First-principles data

r2SCAN meta-GGA predicts that BaSnS2 (P21/c) (+2% uniaxial strain along [010]) has an average volume per atom of 30.1 Å3/atom. As measured, unstrained BaSnS2 (P21/c) has a volume of 28.57 Å³/atom (diffraction).

DFT-LDA predicts that TiMoTe4 (P-6m2) (+1.2% biaxial strain in the (0001) plane) has an average volume per atom of 24.8 Å3/atom.

DFT (PBEsol) predicts that rhombohedral CdZnSe2 (R3m) has an average volume per atom of 25.3 Å3/atom.

DFT (PBEsol) predicts that monoclinic CoNi3SiV3 (Pm) has an average volume per atom of 11.4 Å3/atom.

PET-OMat-S (machine-learned potential) predicts that orthorhombic CuGaAsCl (I212121) (-1.6% biaxial strain in the (100) plane) has an average volume per atom of 22.6 Å3/atom.

MACE-MPA-0 (machine-learned potential) predicts that PbCNi3 (Pm-3m) has an average volume per atom of 12.3 Å3/atom.

DFT (PBEsol) gives tetragonal InAlSb2 (P-4m2) (-0.5% uniaxial strain along [100]) an average volume per atom of 31.8 Å3/atom.

PET-MAD-S 1.6 (machine-learned potential) gives NiCu2Zn (P4/mmm) (+2% biaxial strain in the (001) plane) an average volume per atom of 11.7 Å3/atom. As measured, unstrained NiCu2Zn (P4/mmm) has a volume of 12.01 Å³/atom (diffraction).

PET-OMat-S (machine-learned potential) predicts that Mg2SnSiN4 (I-4) has an average volume per atom of 12.5 Å3/atom.

DFT (PBEsol) gives ZnFeO2 (P4/mmm) an average volume per atom of 9.7 Å3/atom.

SevenNet-l3i5 (machine-learned potential) gives LiMnAs (P4/nmm) an average volume per atom of 14.7 Å3/atom.

MACE-MPA-0+D3(BJ) (machine-learned potential) predicts that SrAl2HfO6 (R32) has an average volume per atom of 10.3 Å3/atom.

DFT (PBEsol) predicts that rhombohedral Rh3Te8 (R-3) has an average volume per atom of 23.8 Å3/atom.

DFT (PBEsol) gives Ni3Sn4 (C2/m) (-2% biaxial strain in the (100) plane) an average volume per atom of 17.1 Å3/atom. As measured, unstrained Ni3Sn4 (C2/m) has a volume of 17.86 Å³/atom (diffraction).

SevenNet-l3i5 (machine-learned potential) gives trigonal Cd2SSe (P3m1) (at 0.5 GPa) an average volume per atom of 27.8 Å3/atom.

rev-vdW-DF2 predicts that trigonal ZrTi2N3 (P-3m1) (-0.75% uniaxial strain along [0001]) has an average volume per atom of 10.4 Å3/atom.

WC gives tetragonal CaBe2Ge2 (P4/nmm) an average volume per atom of 15.7 Å3/atom. As measured, it has a volume of 16.03 Å³/atom (diffraction).

DFT (PBE) predicts that BaFe3NiC (P6/mmm) has an average volume per atom of 13.9 Å3/atom.

DFT (PBEsol) gives trigonal Cs4RhAuC4 (P-3m1) an average volume per atom of 28.5 Å3/atom.

SevenNet-l3i5 (machine-learned potential) predicts that rhombohedral OsAgS3 (R3c) (-2% biaxial strain in the (0001) plane) has an average volume per atom of 18.1 Å3/atom.

MACE-MPA-0+D3(BJ) (machine-learned potential) predicts that GaAl6P7 (R3m) (+3% uniaxial strain along [1-100]) has an average volume per atom of 20.4 Å3/atom.

SevenNet-l3i5 (machine-learned potential) predicts that rhombohedral K2LiOs2O6 (R-3) (-2.4% uniaxial strain along [0001]) has an average volume per atom of 13.9 Å3/atom.

PET-OMat-S (machine-learned potential) predicts that rhombohedral Bi2FeAlO6 (R3) (remark: not the ground state) has an average volume per atom of 12.1 Å3/atom.

Stillinger-Weber (force field) predicts that trigonal Zn8S5Se3 (P3m1) (+1% biaxial strain in the (0001) plane) has an average volume per atom of 21.2 Å3/atom.

SevenNet-l3i5 (machine-learned potential) predicts that Ti2V4TaNbSi8 (Amm2) (-0.8% uniaxial strain along [100]) (remark: doubtful: it relaxed to a cell whose proportions differ from the given one's by over 8%) has an average volume per atom of 14.4 Å3/atom.

PET-OMat-S (machine-learned potential) predicts that Ba2LaTaO6 (R-3) (+1% biaxial strain in the (0001) plane) has an average volume per atom of 16.8 Å3/atom.

PBEsol+D3 gives 3R-InSe (at 4.5 GPa) an average volume per atom of 25.2 Å3/atom.

SevenNet-0 (machine-learned potential) predicts that Co3IrSiGe (Pm) has an average volume per atom of 12.1 Å3/atom.

SevenNet-0 (machine-learned potential) predicts that PdCd2 (I4/mcm) has an average volume per atom of 20.3 Å3/atom.

PET-MAD-S 1.6 (machine-learned potential) predicts that orthorhombic TiCoSi (Pnma) has an average volume per atom of 12.8 Å3/atom.

DFT (PBE) gives Ba2TiSnO6 (Pmm2) an average volume per atom of 13.9 Å3/atom.

PET-OMAD-S (machine-learned potential) gives orthorhombic Nb2O5 (Cmmm) (-1% uniaxial strain along [001]) an average volume per atom of 13.6 Å3/atom. As measured, unstrained Nb2O5 (C2/c) has a volume of 11.91 Å³/atom (diffraction).